zinc blende boron phosphide (F-43m, cubic) | PBE0 | elastic constant C33 368 GPa | elastic constant C44 201 GPa | elastic constant C66 201 GPa; vs measured: C44 160 GPa (293 K)
BeAlSiO4(OH) (P21/c, monoclinic) | revPBE | formation energy -2.39 eV/atom; vs measured: formation enthalpy -2533 kJ/mol, or -2.9169 eV/atom (euclase, 298 K)
wulfenite (PbMoO4) (I41/a) | revPBE | formation energy -1.73 eV/atom; vs measured: formation enthalpy -1051.9 kJ/mol (wulfenite, 298.15 K)
Heusler Ni2NbGa | B3LYP | volume 13.5 Å³/atom
LaIr3 (R-3m, rhombohedral) | BEEF-vdW | net magnetic moment 0.00 μB/atom
CrP4 (chromium tetraphosphide) (C2/c, monoclinic) | optB88-vdW | longitudinal speed of sound 8.12 km/s | transverse speed of sound 5.06 km/s | Debye temperature 660 K
NaInO2 (sodium indate) (R-3m, rhombohedral) | HSE06+D3 | lattice constant a 3.206 Å | lattice constant c 16.050 Å; vs measured: a = 3.235 Å (rhombohedral delafossite, hexagonal setting)
K2Ce(PO4)2 (I41/amd, tetragonal), on the r2SCAN structure | HSE06 with spin-orbit coupling | calculated band gap 3.03 eV; vs measured: K2Ce(PO4)2 (P21/c): band gap 2.46 eV (optical absorption)
CsYZnSe3 (Cmcm) | PBE0 | volume 30.8 Å³/atom; vs measured: volume 29.82 Å³/atom (153 K, diffraction)
Bi2ZnB2O7 (bismuth zinc oxyborate) (Pba2, orthorhombic) | revPBE | lattice constant a 11.056 Å | lattice constant b 11.264 Å | lattice constant c 4.989 Å; vs measured: a = 10.823, b = 11.016, c = 4.884 Å (293 K, diffraction, on the paper's own axes)
NaCl-type rubidium hydride | hybrid DFT (HSE06) | volume 27.1 Å³/atom; vs measured: volume 27.50 Å³/atom (diffraction)
B2 TiOs (Pm-3m) | SCAN | lattice constant a 3.066 Å; vs measured: a = 3.07 Å (CsCl type)
PbBi2S4 (Pnma) | revPBE (remark: it relaxed far from the starting structure) | elastic constant C33 61.4 GPa | elastic constant C44 21.6 GPa | elastic constant C66 3.2 GPa
YAP (yttrium orthoaluminate) | PBE+D3 (remark: of the electrons alone, at long wavelengths) | refractive index 2.03 | birefringence 0.0359; vs measured: refractive index 1.95, size of the birefringence 0.017 (single crystal, at 589 nm)
CaGa2O4 (calcium gallate) (Pna21, orthorhombic) | r2SCAN+D3 | lattice constant a 10.308 Å | lattice constant b 7.673 Å | lattice constant c 9.093 Å; vs measured: a = 10.189, b = 7.725, c = 9.032 Å (diffraction, on the paper's own axes)
LiSAF (LiSAF) | PBE+D3 | formation energy -3.61 eV/atom